Task: estimate the PBE result for BaSi2 (barium silicide) (space group P4332).
Answer: volume per atom 25.6 Å³/atom
In experiments on BaSi2 (P-3m1), the volume is 25.20 Å³/atom (diffraction).

Task: estimate the PBEsol+DMFT at 600 K with U = 4.8 eV result for VKCl3 (space group P63/mmc) (u: 4.8, double counting: following, kelvin: 600).
Answer: magnetic-ion contribution to the states at the poorer edge of the DMFT gap (0 if there is no gap or a wide band sets it) 87 %

Task: estimate the r2SCAN result for ordered Sr0.5Ca1.5Cu (space group Amm2).
Answer: total magnetic moment per atom 0.00 μB per atom

Q: What does rVV10 give for SnCs4F6 (space group Cm)?
A: The volume per atom is 24.8 Å³/atom.

Q: What does r2SCAN give for LuSbO4 (space group C2/c)?
A: The shear elastic modulus is 86.1 GPa and the E-modulus is 220 GPa.

Q: What does r2SCAN+rVV10 give for SnZrSeS2 (space group Pnma)?
A: The total magnetic moment per atom is 0.00 μB per atom.

Task: estimate the r2SCAN result for Ag3La3Sb4 (space group I-43d).
Answer: total magnetic moment per atom 0.00 μB per atom

Q: What does r2SCAN, under hydrostatic pressure give for elpasolite ScNaCs2F6 (space group Fm-3m)?
A: The hydrostatic bulk modulus is 41 GPa.